Computed values

## B2 ScPt (Pm-3m, no. 221)
PET-MAD (a learned potential that was trained on r2SCAN), at its own relaxed structure and not DFT's results
volume: 17.6 Å³ per atom
measured: volume 17.45 Å³/atom (diffraction)

## LaNiC2 (Amm2, no. 38)
optB88-vdW results
volume: 14.0 Å³ per atom

## Sr4V2O4(Se2O5)(SeO3)4 (Fdd2)
AM05 results
volume: 15.6 Å³ per atom
measured: volume 14.90 Å³/atom (296 K, diffraction)

## K3B6O10Br (R3m, no. 160)
r²SCAN results
volume: 13.1 Å³ per atom
measured: volume 13.08 Å³/atom (293 K, diffraction)